Computed values

compound  space group  case  functional  result  experiment
Li2MnF6  P-3m1  -1% biaxial strain in the (0001) plane  PBEsol  cell length a 8.411 Å; lattice parameter c 4.408 Å; theoretical density 3.372 g/cm^3; nearest-neighbor distance averaged over all atoms 1.850 Å; shortest bond length from Li to its first coordination sphere 1.966 Å; d_max from Li to its first coordination shell 2.067 Å  unstrained Li2MnF6 (P-3m1): a = 8.42, c = 4.59 Å (diffraction)
Co-Pt-Ni compound CoPtNi2  No. 10  -  PBE  cell length a 4.445 Å; b lattice parameter 2.629 Å; lattice parameter c 4.460 Å; theoretical density 12.53 g/cm^3; nearest-neighbor distance averaged over all atoms 2.579 Å; conventional unit cell angle β 109.2 deg  -
Ruddlesden-Popper Mo2Sr3O7  -  (001) in-plane biaxial strain of +1%  PBE  cell length a 4.036 Å; lattice parameter c 20.48 Å; theoretical density 5.642 g/cm^3; nearest-neighbor distance averaged over all atoms 2.147 Å; shortest bond length from Sr to its first coordination sphere 2.440 Å; d_max from Sr to its first coordination shell 2.863 Å  unstrained Mo2Sr3O7 (I4/mmm): a = 3.967, c = 20.588 Å (powder, X-ray diffraction)
Cr2CN  R-3m  no spin  PBE  cell length a 2.872 Å; lattice parameter c 14.06 Å; theoretical density 6.446 g/cm^3; nearest-neighbor distance averaged over all atoms 2.018 Å  -
Sn2K2AsSb  No. 156  uniaxially strained by +2% along [1-100]  PBE  cell length a 4.391 Å; lattice parameter c 12.97 Å; theoretical density 3.978 g/cm^3; nearest-neighbor distance averaged over all atoms 3.063 Å; shortest bond length from Sn to its first coordination sphere 2.813 Å; d_max from Sn to its first coordination shell 2.927 Å  -
tungsten molybdenum nitride (WMoN2)  No. 164  uniaxially strained by -1% along [0001]  PBEsol  cell length a 2.839 Å; lattice parameter c 5.644 Å; theoretical density 12.97 g/cm^3; nearest-neighbor distance averaged over all atoms 2.161 Å; shortest bond length from W to its first coordination sphere 2.159 Å; d_max from W to its first coordination shell 2.159 Å  -
In3GaTe4  I422  +3% biaxial strain in the (001) plane  r2SCAN  cell length a 8.723 Å; lattice parameter c 7.095 Å; theoretical density 5.687 g/cm^3; nearest-neighbor distance averaged over all atoms 3.011 Å; shortest bond length from Te to its first coordination sphere 2.833 Å; d_max from Te to its first coordination shell 2.833 Å  -
AlBN2  No. 38  -  rVV10  cell length a 6.569 Å; b lattice parameter 2.789 Å; lattice parameter c 15.01 Å; theoretical density 2.383 g/cm^3; nearest-neighbor distance averaged over all atoms 1.564 Å; shortest bond length from N to its first coordination sphere 1.388 Å  -
Ta8C3N5  No. 47  58% unlike-species pairs, Pmmm ordering  PBE  cell length a 3.126 Å; b lattice parameter 4.414 Å; lattice parameter c 12.78 Å; theoretical density 14.64 g/cm^3; nearest-neighbor distance averaged over all atoms 2.189 Å  -
europium palladium gold silicide (Eu2Pd3AuSi4)  No. 115  -  PBE+U  cell length a 4.302 Å; lattice parameter c 10.10 Å  -
lanthanum manganese oxide (LaMn2O4)  No. 15  -  PBE+U  cell length a 8.137 Å; b lattice parameter 10.20 Å; lattice parameter c 6.010 Å; conventional unit cell angle β 132.0 deg  -
magnesium zirconium oxide (MgZr2O5)  No. 63  5 GPa  PBEsol  cell length a 3.930 Å; b lattice parameter 10.26 Å; lattice parameter c 10.29 Å; theoretical density 4.591 g/cm^3; nearest-neighbor distance averaged over all atoms 2.008 Å; mean Zr-site bond distance (CN = 6) 2.087 Å  -